{"compound": "Co5CuTi6", "space_group": "No. 65", "system": "(100) plane strained biaxially by -1%", "method": "MACE-MPA-0 (machine-learned potential)", "atomic volume [Å3/atom]": 13.3}
{"compound": "ScCr2Ge2", "space_group": "No. 139", "method": "HSE", "atomic volume [Å3/atom]": 17.4}
{"compound": "Nb5B6", "space_group": "No. 65", "system": "(100) plane strained biaxially by -2.4%", "method": "r²SCAN", "atomic volume [Å3/atom]": 10.4}
{"compound": "CsZn4N2As", "space_group": "No. 123", "method": "optPBE-vdW", "atomic volume [Å3/atom]": 18.3}
{"compound": "cubic perovskite BaTiO3", "method": "r²SCAN", "atomic volume [Å3/atom]": 12.8, "experiment": "volume = 12.87 Å³/atom (diffraction)"}
{"compound": "Au2Co2TeO6", "space_group": "No. 12", "system": "(010) plane strained biaxially by +1.5%", "method": "GGA-PBEsol", "atomic volume [Å3/atom]": 13.7}
{"compound": "CoAg4Cu5", "space_group": "No. 156", "method": "PET-OMat-S (machine-learned potential)", "atomic volume [Å3/atom]": 14.3}
{"compound": "M-type GdTaO4", "space_group": "C2/c", "method": "r²SCAN", "atomic volume [Å3/atom]": 12.7, "experiment": "GdTaO4 (P2/c): volume = 12.61 Å³/atom (diffraction)"}
{"compound": "Co3CuIn4", "space_group": "No. 156", "method": "rVV10", "atomic volume [Å3/atom]": 18.9}
{"compound": "MnIr3O8", "space_group": "R-3m", "method": "rev-vdW-DF2", "atomic volume [Å3/atom]": 11.7}
{"compound": "C6H10Cl4N4Pt", "space_group": "No. 2", "system": "external pressure of 0.5 GPa", "method": "r2SCAN+rVV10", "atomic volume [Å3/atom]": 11.8, "experiment": "C6H10Cl4N4Pt (P-1) at ambient pressure: volume = 12.77 Å³/atom (293 K, diffraction)"}
{"compound": "NaLiSnTeO6", "space_group": "No. 146", "method": "SevenNet-l3i5 (machine-learned potential)", "atomic volume [Å3/atom]": 13.1}
{"compound": "BaSrIn2Al2Te8", "space_group": "No. 89", "method": "PET-MAD-S 1.6 (machine-learned potential)", "atomic volume [Å3/atom]": 36.7}
{"compound": "Sc2Ni3MnGe4", "space_group": "P-4m2", "method": "GGA-PBEsol", "atomic volume [Å3/atom]": 14.7}
{"compound": "Y3PdIn5", "space_group": "No. 189", "system": "under uniaxial strain of +0.75% in the [1-100] direction", "method": "r2SCAN+SOC", "atomic volume [Å3/atom]": 24.1}
{"compound": "FeNi5", "space_group": "Cmmm", "system": "+4.5% uniaxial strain along [001]", "method": "EAM (force field)", "atomic volume [Å3/atom]": 11.2}